MS1 run on In3AuAl3Ge2 (space group P-62m), +2.4% biaxial strain in the (10-10) plane finished: density of electronic states g(E) within roughly 0.2 eV on either side of the Fermi level = 0.384 states/eV per atom
DFT (PBEsol) run on WPSe5 (space group C2/c) finished: volume per atom = 23.9 A^3/atom
SevenNet-l3i5 (machine-learned potential) run on Sc8Pt4Cu2ZnCd (space group P2/m), -0.8% biaxial strain in the (001) plane finished: volume per atom = 18.2 A^3/atom
DFT (PBEsol) run on NiWP2 (space group P63/mmc) finished: density of electronic states g(E) within roughly 0.2 eV on either side of the Fermi level = 0.254 states/eV per atom, Voigt–Reuss–Hill shear modulus = 121.7 GPa, E_Hill = 307.6 GPa, single-crystal elastic constant C11 = 336.8 GPa, single-crystal elastic constant C12 = 145.9 GPa, single-crystal elastic constant C13 = 149.2 GPa
SevenNet-0 (machine-learned potential) run on ordered AgCd0.5Zn1.5GaS4 (space group P1), +1.5% uniaxial strain along [010] finished: strain energy per atom = 0.882 meV per atom, uniaxial stress (tension positive) = 0.867 GPa
DFT (r2SCAN) run on W2CoPt2Si4 (space group P3m1), on the lattice of W2CoNi2Si4 finished: mean nearest-neighbor separation = 2.314 Å, average Pt-site bond length (first coordination sphere) = 2.463 Å
PET-OMAD-S (machine-learned potential) run on LaAgTiO4 (space group P4/nmm) finished: volume per atom = 13.3 A^3/atom; vs measured: volume = 13.31 Å³/atom (diffraction)
SevenNet-0 (machine-learned potential) run on Mg4Rh2NiAu (space group R-3m) finished: Voigt–Reuss–Hill shear modulus = 27.31 GPa, E_Hill = 75.52 GPa, single-crystal elastic constant C11 = 165.2 GPa, single-crystal elastic constant C12 = 87.29 GPa, single-crystal elastic constant C13 = 71.84 GPa, single-crystal elastic constant C33 = 173.6 GPa
PET-OMAD-S (machine-learned potential) run on ordered CoPSe0.75S0.25 (space group R3), +2% biaxial strain in the (11-20) plane finished: volume per atom = 14.1 A^3/atom
DFT (r2SCAN) run on WRu4Al3 (space group Cmmm) finished: density of electronic states g(E) within roughly 0.4 eV on either side of the Fermi level = 0.273 states/eV per atom
DFT (r2SCAN) run on Ga5N3As2 (space group Cm) finished: average Ga-site bond length (first coordination sphere) = 2.020 Å
DFT (r2SCAN) run on TaAu3 (space group Pmmn) finished: bulk modulus B = 194 GPa
DFT (PBEsol) run on CaPdBN (space group P4/nmm), +1% biaxial strain in the (110) plane (remark: doubtful) finished: strain energy per atom = 2.392 meV per atom
hybrid DFT (HSE06) run on Ga3SiCP2N (space group Pm) finished: calculated Eg^dir = 1.363 eV
evGW0@r2SCAN run on ordered GeSe0.5Te0.5, 2D sheet finished: calculated band-gap energy = 1.00 eV
DFT (PBEsol) run on CaP2GeO6 (space group R-3) (remark: doubtful: the cell's symmetry or starting geometry may have kept it from a lower structure) finished: formation energy per atom = -1.87 eV/atom
hybrid DFT (HSE06) run on Fr8ZrTiTe8 (space group Amm2) finished: formation energy per atom = -1.12 eV/atom
DFT (r2SCAN) run on monoclinic AlNbO4 (space group C2/m), +0.75% uniaxial strain along [010] finished: volume per atom = 11.8 A^3/atom
DFT (PBEsol) run on ZrHf2TaSi4 (space group Pmmm) finished: volume per atom = 16.7 A^3/atom
rVV10 run on Rh5GaAs (space group P4/mmm), on the lattice of Pt5GaAs finished: density of electronic states g(E) within roughly 0.2 eV on either side of the Fermi level = 1.355 states/eV per atom
mBJ run on SnF4 (space group C2/c), at 3 GPa finished: conduction-band effective mass = 0.70 m0
DFT (PBEsol) run on Cs2AuH5 (space group I4mm), -3% biaxial strain in the (001) plane, other dimensions held finished: conduction-band effective mass = 0.66 m0
EAM (force field) run on Ag2Cu5 (space group C2/c) finished: bulk modulus B = 112 GPa
DFT (r2SCAN) run on Ta3PdPt2 (space group P4/mmm) finished: density of electronic states g(E) within roughly 0.2 eV on either side of the Fermi level = 0.596 states/eV per atom